Simulation summary

We ran HSE06+D3(BJ) on vanadium(IV) selenide (space group P63mc) and found that its calculated E_g is 0.00 eV.
When L12 ZrRh3 (+2.4% (111) biaxial strain) is calculated with HSE06, the lowest q = 0 optical phonon frequency ν_opt (minus sign if imaginary) is 144.3 cm-1.
We ran LDA on MnPtS4 (space group P-1) and found that its total magnetic moment per atom is 0.00 μ_B/atom.
When Si7C (space group P-4m2) (P = 15 GPa) is calculated with HSE06, the volume per atom is 15.5 A^3/atom.
We ran GAM on Ba6Sr2MgCa3 (space group Imm2) and found that its lowest q = 0 optical phonon frequency ν_opt (minus sign if imaginary) is 25.44 cm-1.
When Ni7Cu (space group Fm-3m) is calculated with PBEsol+SOC, the total magnetic moment per atom is 0.48 μ_B/atom.
We ran PBEsol+DMFT on MgRuNi2C (space group P4/mmm) and found that its largest long-lived d-shell local moment in the paramagnetic state is 0.105 Bohr magnetons, its highest instantaneous on-site magnetic moment of the d electrons is 1.434 Bohr magnetons and its quasiparticle mass enhancement is 1.340.
We ran r²SCAN on Pt2Zn2Si (space group P-3m1) (with the lattice vectors of Pt2Zn2Ge) and found that its ρλ along the c-axis is 15.46 10⁻¹⁶ Ω m².
When In2Mg (space group C2/m) is calculated with PET-MAD-S 1.6 (machine-learned potential), the volume per atom is 23.5 A^3/atom.
When wakefieldite (yttrium vanadate) (-3% (001) biaxial strain) is calculated with PBEsol+U, the calculated smallest direct gap is 2.964 eV. Measurements on unstrained YVO4 (I41/amd) find a band gap of 3.7 eV (host lattice of activated phosphor).
We ran r²SCAN on CdHg2SSe2 (space group Cmc21) and found that its lattice parameter a is 12.90 Å, its cell parameter along the b axis is 7.442 Å, its c-axis lattice parameter is 7.026 Å, its density ρ is 6.928 g/cc and its mean nearest-neighbor separation is 2.593 Å.
When Ag2ZnTiTe4 (space group I-4) is calculated with GGA-PBEsol, the electron effective mass m* is 0.59 m_e.
When MgYIr2Ge2 (space group P-3m1) is calculated with HSE12s, the volume per atom is 17.3 A^3/atom.
When TaPt3 (space group P4/mmm) is calculated with HSE06, the electronic density of states near the Fermi level (within about 0.2 eV) is 0.574 states/eV per atom, the average Fermi velocity is 6.884 10⁵ m/s, the G_H is 94.50 GPa, the modulus of elasticity (Hill average) is 252.3 GPa, the C11 is 403.2 GPa and the C12 is 168.8 GPa.
We ran HSE06 on Mg3Ga2O6 (space group R3m) (-1.6% biaxial strain in the (0001) plane) and found that its calculated E_g is 4.48 eV.
When Sn2PbZnSeTe3 (space group Amm2) is calculated with r²SCAN, the density ρ is 6.382 g/cc, the mean nearest-neighbor separation is 2.783 Å, the lattice parameter a is 4.406 Å, the cell parameter along the b axis is 11.94 Å, the c-axis lattice parameter is 9.614 Å and the mean separation ⟨d⟩ between lead and its 2 closest neighbors is 2.885 Å.
When CdPO2Cl (space group P21/m) is calculated with GGA-PBEsol, the hole effective mass (harmonic mean over directions) is 1.170 m_e.
We ran PET-OMat-S+D3(BJ) (machine-learned potential) on molybdenum dinitride (space group P63/mmc) (P = 5 GPa) and found that its volume per atom is 9.3 A^3/atom.
When W3Pd (space group Pm-3n) is calculated with mBEEF, the volume per atom is 15.2 A^3/atom.
We ran r²SCAN on GaBP2 (space group P3m1) (+2% uniaxial deformation along [1-100], cell otherwise fixed) and found that its calculated E_g is 0.56 eV.
When Si3CSn2 (space group Imm2) (-1.5% (100) biaxial strain) is calculated with HSE06, the volume per atom is 20.1 A^3/atom.
We ran GGA-PBEsol on GaAl2BAs4 (space group R3m) and found that its volume per atom is 20.5 A^3/atom.
We ran HSE06 on CaPdF6 (space group Fm-3m) and found that its volume per atom is 17.9 A^3/atom. In experiments on CaPdF6 (R-3), the volume is 14.18 Å³/atom (diffraction).
When ordered WGe0.25Si1.75 (space group Pmm2) is calculated with HISS, the electronic density of states near the Fermi level (within about 0.4 eV) is 0.064 states/eV per atom.